{"compound": "rhombohedral ordered Mg0.4Hg0.4Zn0.2S", "space_group": "R3m", "method": "MACE-MPA-0 (machine-learned potential)", "remark": "without LO-TO splitting", "top optical phonon [cm⁻¹]": 356}
{"compound": "orthorhombic AGSe (AgGaSe2)", "space_group": "Pmn2_1", "method": "PBEsol", "remark": "without LO-TO splitting", "top optical phonon [cm⁻¹]": 280, "experimental value": "AgGaSe2 (I-42d): highest zone-centre phonon = 252.1 cm⁻¹ (polarised infrared spectroscopy)"}
{"compound": "Au2In3Sb", "space_group": "P-4m2", "method": "PET-OMat-S (machine-learned potential)", "remark": "without LO-TO splitting", "top optical phonon [cm⁻¹]": 131}
{"compound": "AlCZr2 MAX phase", "space_group": "P6_3/mmc", "method": "PBEsol", "remark": "without LO-TO splitting", "top optical phonon [cm⁻¹]": 583}
{"compound": "orthorhombic ordered In0.75Al0.25P0.5As0.5", "space_group": "Amm2", "system": "under uniaxial strain of +1.5% in the [001] direction, other dimensions fixed", "method": "PET-OMAD-S (machine-learned potential)", "remark": "without LO-TO splitting", "top optical phonon [cm⁻¹]": 354}
{"compound": "4H-silicon carbide", "system": "+4.5% [0001]/[1-100] shear strain", "method": "HSE06", "remark": "without LO-TO splitting", "top optical phonon [cm⁻¹]": 942, "experimental value": "unstrained SiC (3-layer polytype, F-43m): highest zone-centre phonon = 795 cm⁻¹ (Raman)"}
{"compound": "BaInFeF6", "space_group": "P3m1", "method": "PBE0", "remark": "without LO-TO splitting", "top optical phonon [cm⁻¹]": 514}
{"compound": "orthorhombic Ba2CuO3", "space_group": "Immm", "system": "[001] axis strained uniaxially by +1%", "method": "HSE03", "remark": "without LO-TO splitting", "top optical phonon [cm⁻¹]": 445}
{"compound": "MgVO3", "space_group": "Cmcm", "system": "-1% uniaxial strain along [001]", "method": "HISS", "remark": "without LO-TO splitting", "top optical phonon [cm⁻¹]": 1046}
{"compound": "monoclinic ordered Al0.5In0.5P0.25As0.75", "space_group": "C2/m", "system": "under biaxial strain of +2.4% in the (001) plane", "method": "CHGNet 0.3.0 (machine-learned potential)", "remark": "without LO-TO splitting", "top optical phonon [cm⁻¹]": 278}
{"compound": "orthorhombic AgAlMo5Ru", "space_group": "Pmm2", "method": "PET-OMat-S (machine-learned potential)", "remark": "without LO-TO splitting", "top optical phonon [cm⁻¹]": 342}
{"compound": "Mg2Ge4S3Se3", "space_group": "Cm", "method": "MACE-MPA-0 (machine-learned potential)", "remark": "without LO-TO splitting", "top optical phonon [cm⁻¹]": 280}